Computed values

We ran r2SCAN meta-GGA on sulfur-site tellurium (next to 1 Cd and 3 Hg) in MgCdHg₆S₈ (space group P4̄2m, #111) (on 1 of 16 sublattice sites) and found that its a is 5.932 angstrom, its lattice parameter c is 11.82 angstrom, its doped-site bond distance d_avg, averaged over the 4 nearest neighbours is 2.777 angstrom and its lattice volume change on a per-atom basis is 1.983 %. When ScNbCo₂Sb₂ (space group Pmn2₁, #31) is calculated with GW (G0W0 from r2SCAN), the calculated band gap Eg is 1.3 eV. When neutral interstitial copper in SrPdPt₂O₆ (space group Cmmm, #65) (cell size N_atoms = 30) is calculated with SCAN+rVV10, the calculated energy separation between the highest filled and lowest empty states is 0.000 eV. We ran HSE06 hybrid DFT on the neutral silicon vacancy (site 2 of 9) in WCo₄NiSi₉ (space group R3m, #160) (cell size N_atoms = 45) and found that its density of electronic states g(E) within roughly 0.4 eV on either side of the Fermi level is 0.253 states/eV per atom. When the neutral bismuth vacancy in CaRuBi₂O₈ (space group P2/m, #10) (cell size N_atoms = 24) is calculated with DFT-LDA, the density of electronic states g(E) within roughly 0.4 eV on either side of the Fermi level is 0.351 states/eV per atom. When GaAlS3 (space group R3c) is calculated with r2SCAN meta-GGA, the cell volume per atom is 18 Å³ per atom. We ran HSEsol on the (010) surface of RbKAu₂ (space group Amm2, #38) (4.7 Å thick layer) and found that its ionisation energy is 1.9 eV. We ran r2SCAN meta-GGA on a (110) surface slab of Ru₂AuAl₃ (≈11-Å-thick layer, indices in the ordered crystal's lattice basis) and found that its work function is 4.8 eV. We ran MS0 on YScIn2N4 (space group C2/m) and found that its calculated largest eigenvalue gap in the neighborhood of the Fermi level is 1.561 eV and its calculated energy separation between the highest filled and lowest empty states is 1.561 eV. We ran HSE06 hybrid DFT on the (110) surface of AgCu₄Zn₅ (space group P4/mmm, #123) (8.1 Å thick layer) and found that its work function is 4.4 eV. We ran SCAN+rVV10 on Hf substituting for Sc (site 1 of 4) in Sc4In3AlN8 (space group R3m) (25% Hf) and found that its calculated energy separation between the highest filled and lowest empty states is 0.000 eV. We ran DFT (PBEsol) on the neutral copper vacancy (next to 4 As, 2 Cu and 8 Pd) in Pd₄Cu₃As (space group I4/mmm, #139) (cell size N_atoms = 32) and found that its density of electronic states g(E) within roughly 0.4 eV on either side of the Fermi level is 0.420 states/eV per atom. When vanadium-site manganese in wolframite-type InVO₄ (on 1 of 4 sublattice sites) is calculated with mBJ, the calculated largest eigenvalue gap in the neighborhood of the Fermi level is 1.437 eV and the calculated energy separation between the highest filled and lowest empty states is 0.263 eV. We ran DFT (PBEsol) on tellurium-site bismuth (3-fold site) in BaYAgTe₃ (space group Cmcm, #63) (on 1 of 18 sublattice sites) and found that its calculated largest eigenvalue gap in the neighborhood of the Fermi level is 0.357 eV and its calculated energy separation between the highest filled and lowest empty states is 0.000 eV. Measurements on In3Al2P5 (alloy, P63mc) find a band gap of 2.23 eV (nanostructure, 300 K, photoluminescence). We ran HSE06 hybrid DFT on the (010) surface of In3Al2P5 (space group Cm) (6.1 Å film) and found that its calculated minimum direct band gap is 1.501 eV. When the (100) surface of GaAl₄N₂P₃ (space group I4̄m2, #119) (5.4 Å thick layer) is calculated with HSE06 hybrid DFT (remark: doubtful: the gap is so narrow that the bands may be crossed or inverted), the calculated minimum direct band gap is 0.399 eV. We ran HISS on the (100) surface of HfTi2Ga2 (space group P4/mbm) (14.4 Å film) and found that its work function is 4.1 eV. We ran r2SCAN meta-GGA on the (101) surface of RuNi2Ga3 (space group P4/mmm) (8.4 Å film) and found that its work function is 4.6 eV. We ran PET-OMAD-S (machine-learned potential) on the (100) surface of Ca₂Zn₃ (space group Immm, #71) (8.8 Å thick layer) and found that its surface energy σ is 0.8 J/m^2. When BaCu₂P₄ (space group I4/mmm, #139) is calculated with DFT (PBEsol), the cell volume per atom is 19 Å³ per atom. We ran r2SCAN meta-GGA on a two-dimensional structure of NbSn₃S₈ and found that its a is 3.598 angstrom, its unit cell dimension b is 12.88 angstrom and its thickness between the outermost atoms is 3.026 angstrom. We ran optB88-vdW on TiIr3O8 (space group R-3) and found that its density of electronic states g(E) within roughly 0.4 eV on either side of the Fermi level is 0.462 states/eV per atom. We ran HISS on PtV₂Se₆ (space group C2/m, #12) and found that its magnetization M is 0.3 μB/atom. We ran DFT-LDA on the (100) surface of InAl₂As₃ (space group Pmn2₁, #31) (12.3 Å thick layer) and found that its EA is 4.3 eV.